DFT results

DFT-PBE predicts that ordered MgS0.5Se0.5 in P3m1 has a volume per atom of 24.9 Å^3/atom. DFT-PBEsol gives rocksalt scandium arsenide in Fm-3m a volume per atom of 19.8 Å^3/atom. In the lab, ScAs (Fm-3m) shows a volume of 20.39 Å³/atom (diffraction).